First-principles data

- Pd5CdSe in P4/mmm, Pt substituting for Pd (11-fold site), 5% Pt: BLYP DOS within ~0.4 eV of E_F 0.368 states/eV per atom
- ordered In₀.₅Ga₀.₂₅Al₀.₂₅Sb in P1, No. 1, Hg substitutional on Ga (Hg_Ga), sublattice concentration 1/4: PBE calculated energy of the lowest unoccupied state relative to the highest occupied state 0.000 eV
- ordered Hg₀.₅Zn₀.₅Te in R3m, No. 160, (112̄0)-oriented surface, slab thickness = 4.4 Å: LDA conduction band minimum below the vacuum level 3.7 eV
- Sn3Ge2Pb in Imm2, (010) surface, 20.1 Å film: PET-OMAD-S (machine-learned potential) E_surf 0.7 J m-2
- ordered In₀.₂₅Ga₀.₂₅Al₀.₅P₀.₇₅As₀.₂₅ in Pmm2, No. 25: PBE G_H 41.24 GPa, VRH Young's modulus 103.7 GPa, enthalpy of mixing ΔH_mix from the Pmm2 end members Ga₂Al₂P₃As and In₂Al₂P₃As -0.313 meV atom⁻¹
- ordered In₀.₈Al₀.₂P₀.₆As₀.₄ in Cm, No. 8, (010)-oriented surface, slab thickness = 6.2 Å: LDA (remark: doubtful: it includes the strain energy of another functional's geometry) E_surf 0.9 J m-2
- Na2LiGaAs2 in Cmce, neutral As vacancy (site 2 of 2), 24-atom cell: PBE mean radial displacement of the defect's first coordination shell (positive outward) -0.074 angstrom, displacement d_max of the most displaced host atom 0.164 angstrom
- Mo₄GaS₈ in F4̄3m, No. 216: PBEsol (remark: doubtful) DOS within ~0.4 eV of E_F 0.368 states/eV per atom, spin polarization P close to the Fermi level -12.90 %
- NbRu₂Ti in Fm3̄m, No. 225, (110)-oriented surface, slab thickness = 8.7 Å: r2SCAN (remark: doubtful: it includes the strain energy of another functional's geometry) E_surf 2.2 J m-2
- ordered Cd₀.₅Mg₀.₅AlGaO₄ in Imm2, No. 44: PBEsol mean nearest-neighbour (NN) distance of aluminum for a coordination number of 6 1.937 angstrom
- HfNbO₄ in P2₁/c, No. 14, (001)-oriented surface, slab thickness = 5.3 Å: PBE work function Φ 4.3 eV
- C40 CrSi2 in P6222: SevenNet-0 (machine-learned potential) E_f -0.4 eV per atom [experiment: formation enthalpy = -24 kcal/mol, or -0.347 eV/atom (C40)]
- Hf₃CN₂ in P3̄m1, No. 164, (101̄0)-oriented surface, slab thickness = 5.5 Å: LDA DOS within ~0.2 eV of E_F 0.531 states/eV per atom
- MgGeN₂ in R3̄m, No. 166, C substitutional on N (C_N), sublattice concentration 1/14: r2SCAN net spin magnetic moment per cell 1 μ_B, largest on-site spin moment 0.349 μ_B
- ordered NiGe₀.₁₂₅Si₀.₈₇₅ in Cm, No. 8, Ag substitutional on Ni (Ag_Ni) (site 4 of 6), 6.25% Ag substitution: LDA DOS within ~0.4 eV of E_F 0.313 states/eV per atom
- ordered In₀.₂₅Al₀.₆₂₅Ga₀.₁₂₅ in Fmmm, No. 69: PBE volume 20 Å^3/atom
- ZnSnO3 in C2/m, (001) surface, 5.9 Å film: PBEsol E_surf 0.7 J m-2
- beta-quartz GeO₂: MACE-MPA-0 (machine-learned potential) volume 17 Å^3/atom [experiment: GeO2 (P42/mnm): volume = 9.23 Å³/atom (diffraction)]
- ordered TiCl₁.₅Br₁.₅ in R3, No. 146: r2SCAN+rVV10 largest on-site spin moment 0.884 μ_B
- ordered Sc₀.₇₅In₀.₂₅N in C2/m, No. 12: r2SCAN harmonic average of the effective mass of holes over crystal directions 0.448 m_e
- ordered Ge₀.₅Si₀.₅O₂ in Cc, No. 9, (010)-oriented surface, slab thickness = 13.3 Å: PBEsol conduction band minimum below the vacuum level 4.9 eV
- Sn₂SeO₃ in R3̄m, No. 166, As substitutional on Se (As_Se), sublattice concentration 1/4: r2SCAN calculated largest gap near E_F 0.885 eV, calculated energy of the lowest unoccupied state relative to the highest occupied state 0.169 eV
- Si₇C in P4̄3m, No. 215: GFN1-xTB (tight binding) DOS within ~0.4 eV of E_F 0.271 states/eV per atom
- ordered Ga₀.₅Al₀.₅N in Cm, No. 8, neutral Al self-interstitial (Alᵢ), 36 atoms per supercell: r2SCAN+D3(BJ)-ATM calculated largest gap near E_F 1.145 eV, calculated energy of the lowest unoccupied state relative to the highest occupied state 0.652 eV